Calculated properties

Task: estimate the HSE06 result for intermetallic Ag<sub>5</sub>Cu<sub>2</sub> (C2/m, no. 12) (remark: doubtful: it includes the strain energy of another functional's geometry).
Answer: formation enthalpy 0.05 eV per atom

As measured, TlCuSe (P4/nmm) has a formation enthalpy of -81.37 kJ/mol (298 K, EMF of cells with a Cu+ solid electrolyte).
Task: estimate the MS0 result for TlCuSe (thallium copper selenide) (P4/nmm, no. 129) (remark: doubtful: it includes the strain energy of another functional's geometry).
Answer: formation enthalpy -0.17 eV per atom

Task: estimate the PBEsol result for BaMn<sub>3</sub>As<sub>3</sub> (barium manganese arsenide) (P6<sub>3</sub>/m, no. 176).
Answer: formation enthalpy -0.54 eV per atom

Q: What does optPBE-vdW give for Ti3MoCo2Si3 (Amm2) (remark: doubtful: it includes the strain energy of another functional's geometry)?
A: The formation enthalpy is -0.68 eV per atom.

Task: estimate the r²SCAN result for Mg2YPd (Cmcm).
Answer: formation enthalpy -0.54 eV per atom

Q: What does r2SCAN+rVV10 give for MgVO<sub>3</sub> (magnesium vanadium oxide) (Cmcm, no. 63) (remark: doubtful: it includes the strain energy of another functional's geometry)?
A: The formation enthalpy is -2.84 eV per atom.

Q: What does MACE-MPA-0 (machine-learned potential) give for Sc<sub>3</sub>Zr<sub>3</sub>MnSb<sub>2</sub> (scandium zirconium manganese antimonide) (P-62m, no. 189)?
A: The formation enthalpy is -0.55 eV per atom.

Q: What does rev-vdW-DF2 give for Sc<sub>6</sub>AgTe<sub>2</sub> (scandium silver telluride) (P-62m, no. 189) (remark: doubtful: it includes the strain energy of another functional's geometry)?
A: The formation enthalpy is -0.61 eV per atom.

Q: What does PET-OMAD-S (machine-learned potential) give for intermetallic Mg<sub>2</sub>LaAu<sub>4</sub>Zn (R-3m, no. 166)?
A: The formation enthalpy is -0.55 eV per atom.

Q: What does PBEsol give for FrPbBi (Imm2)?
A: The formation enthalpy is -0.26 eV per atom.

Task: estimate the HSE06 result for intermetallic RbBaHgBi (F-43m, no. 216).
Answer: formation enthalpy -0.66 eV per atom

Q: What does r²SCAN give for CuZnGaS<sub>3</sub> (copper zinc gallium sulfide) (Cm, no. 8)?
A: The formation enthalpy is -0.80 eV per atom.